Measurements on CaTiO3 (Pnma) find a static permittivity of 160 (ceramic, at 1 kHz). When CaTiO3 (calcium titanate) (R-3, #148) is calculated with PBEsol, the static permittivity is 19.
In the lab, TlI (orthorhombic, Cmcm) shows a static permittivity of 21.2 (293 K, at 10 kHz). When TlI (Fm-3m) is calculated with PBEsol, the static permittivity is 17.
When Mo2GaLiO8 (P-1, #2) is calculated with r2SCAN, the static permittivity is 10.
When InScYN3 (P3m1, #156) is calculated with PBE, the static permittivity is 51.
When MgCdCl4 (P2/m) is calculated with PBE+D3(BJ), the static permittivity is 6.
When ordered Mg0.5Zn0.5Se (P3m1, #156) is calculated with PBEsol, the static permittivity is 9.
In the lab, MgS (rock salt, Fm-3m) shows a static permittivity of 11. We ran PBEsol on MgS (magnesium sulfide) (F-43m, #216) and found that its static permittivity is 7.
We ran PBEsol on ZrGeO4 (zirconium germanate) (Cmmm, #65) (under uniaxial strain of +3% in the [100] direction) (remark: doubtful) and found that its static permittivity is 26.
We ran PBE on ordered AlP0.75As0.25 (P-4m2, #115) (ε_biax = +2.25% in the (001) plane) and found that its static permittivity is 11.
We ran PBE+D3(BJ) on WS2 (tungsten disulfide) (P6_3/mmc, #194) and found that its static permittivity is 12.
When ordered Sc0.5Ga0.5N (R-3m, #166) (ε_biax = +0.5% in the (0001) plane) is calculated with PBEsol, the static permittivity is 47.
In the lab, unstrained AgCl (Fm-3m) shows a static permittivity of 11.15 (295 K). When rock-salt silver chloride (Fm-3m, #225) (under uniaxial strain of +3% in the [001] direction) is calculated with LDA, the static permittivity is 13.
We ran PBEsol on ZnCdMg2Te4 (Pm, #6) (remark: doubtful) and found that its static permittivity is 10.
We ran r²SCAN+D3(BJ)-ATM on ordered ZnSe0.5S0.5 (P3m1, #156) (under uniaxial strain of +2% in the [11-20] direction) and found that its static permittivity is 9.
We ran PBE on GaCu2ScO4 (P2/m, #10) and found that its static permittivity is 13.
When GaInO3 (R3m) is calculated with PBEsol (remark: doubtful), the static permittivity is 23.